DFT results

DFT-PBEsol predicts that InGa5P5Sb [No. 156] (under biaxial strain of -1.2% in the (0001) plane) has a cell volume per atom of 21.9 Å³/atom.
AM05 gives BaCaIrAgN [No. 74] (under biaxial strain of +1% in the (001) plane) a calculated bandgap energy of 0.00 eV.
r²SCAN+rVV10 predicts that PdTeO3 [No. 11] (+1% equibiaxial strain in (001), other strain components zero) has a calculated minimum direct energy gap of 1.177 eV.
r²SCAN+rVV10 predicts that Nb2PbC [No. 194] has a cell volume per atom of 16.4 Å³/atom.
rev-vdW-DF2 predicts that CaBiN [Pmmn] has a polycrystalline shear modulus in the Voigt-Reuss-Hill approximation of 17.54 GPa, a VRH Young's modulus of 47.12 GPa, a Voigt-Reuss-Hill Poisson ratio ν_VRH of 0.343, a v_L (polycrystal) of 3.333 km s⁻¹, a speed of sound (shear waves, polycrystal) of 1.629 km s⁻¹ and a Debye temperature from elastic constants of 194.3 K.
hybrid DFT (HSE06) gives Rb2VF4 [No. 139] (under biaxial strain of -0.5% in the (001) plane) a relative change in the (001) interplanar spacing of 0.294 %.
BEEF-vdW predicts that Cd3PCl3 [No. 6] has a hole eff. mass (directional harmonic avg.) of 0.358 mₑ.
PET-MAD-S 1.6 (machine-learned potential) predicts that GaAl2P2As [No. 119] (+3% axial strain in the [110] direction) has a cell volume per atom of 21.4 Å³/atom.
PET-OMAD-S (machine-learned potential) gives inverse perovskite Ti3InN a polycrystalline shear modulus in the Voigt-Reuss-Hill approximation of 46.26 GPa, a VRH Young's modulus of 125.6 GPa, an elastic tensor component C11 of 205.8 GPa, an elastic tensor component C12 of 117.5 GPa, an elastic tensor component C44 of 47.73 GPa and a Voigt-Reuss-Hill Poisson ratio ν_VRH of 0.357.
DFT (LDA) predicts that InGaAl4N3P3 [No. 8] has a calculated bandgap energy of 0.20 eV.
SCAN+rVV10 gives Zn4S3Se [R3m] a calculated bandgap energy of 2.05 eV.
DFT (r2SCAN) gives Ba2ZrSnO6 [No. 225] (6 GPa) a calculated bandgap energy of 5.20 eV. In the lab, BaZr0.5Sn0.5O3 (alloy, Pm-3m) at ambient pressure shows a band gap of 4.2 eV (UV-vis diffuse reflectance at room temperature).